Simulation summary

formula & symmetry & case & experimental value & theory & calculated E$_{gap}$ [eV] \\
\hline
Ba2HfO4 & I4/mmm & (001) surface, 20.4 Å film & - & HSE06@PBE & 4.08 \\
HfS$_{2}$ & P6$_{3}$mc, No. 186 & free-standing 2D crystal, 1-layer slab & bulk HfS2 (P-3m1): band gap = 1.9 eV & PBE+D3(BJ) & 1.21 \\
rhombohedral CdTiO$_{3}$ & - & - & CdTiO3 (R-3): band gap = 3.98 eV (film, 125.07 nm, UV-Vis transmission) & HSE & 4.62 \\
ScAl$_{5}$N$_{6}$ & C2/m, No. 12 & - & - & r²SCAN & 3.11 \\
γ-GaSe & R3m & sheet, 2 layers & GaSe (R3m): band gap = 3.5 eV (film, doped, 1 layer, 77 K, Scanning tunnelling spectroscopy) & HSE06@PBE & 2.20 \\
ordered Al$_{0.5}$Ga$_{0.5}$As & P3m1, No. 156 & - & - & PBE+D3(BJ) & 0.88 \\
InTe & - & free-standing 2D crystal & - & HSE03 & 1.95 \\
alpha-Ti & - & - & band gap = 0 eV (a metal, no gap) & TPSS & 0.00 \\